Calculated properties

Calculations on OsPS (P21/c) with hybrid DFT (HSE06) yield a calculated smallest valence-to-conduction band separation at the same k-point of 2.05 eV.
Calculations on tetragonal GaCuSiSe$_{4}$ (I-4, #82) with a fit to the RPA's screening (on r2SCAN's bands) yield a range-separation parameter of 1.22 Å⁻¹.
With DFT (r2SCAN), we obtain for the (113) surface of Mg2TeSe (P-4m2) a surface energy σ of 0.55 J/m2.
Calculations on Ca2BeN2 (C2/m) with DFT (r2SCAN) yield a modulus of rigidity of 36 GPa and a Young's modulus E of 93 GPa.
With at 0 K, r2SCAN+rVV10, we obtain for Rb2SnO2 (P212121) a maximum r$_{ij}$^S of 0.57 pm/V, a largest product of refractive index cubed and clamped Pockels coefficient of 3.9 pm/V and a clamped n³r/ε in the optimal direction (ε parallel to the applied field) of 0.59 pm/V.
With DFT (PBEsol), we obtain for hexagonal GaNiTi (P-62m, #189) a volume of 13.4 Å3/atom. Measurements on it find a volume of 14.08 Å³/atom (diffraction).
Calculations on orthorhombic MoCaO$_{3}$ with r2SCAN+U yield a calculated band gap of 1.18 eV.
With DFT (r2SCAN), we obtain for ScNi5 (P6/mmm) an enthalpy of formation of -0.26 eV/atom.
Calculations on Gd4Al4O11 (Pm) with r2SCAN+rVV10 yield a modulus of rigidity of 115 GPa and a Young's modulus E of 286 GPa.
With r2SCAN+U, we obtain for CdMnSnO4 (P4122) a volumetric mass density of 6.24 g/cc and an E$_{hull}$ (compound itself excluded from the hull) of -8 meV per atom.
With HSE06+D3, we obtain for CBr3F (Pnma) an enthalpy of formation of -0.30 eV/atom.
With r2SCAN+rVV10, we obtain for orthorhombic Y$_{2}$CaSe$_{2}$S$_{2}$ (Pnma, #62) a volume of 24.9 Å3/atom.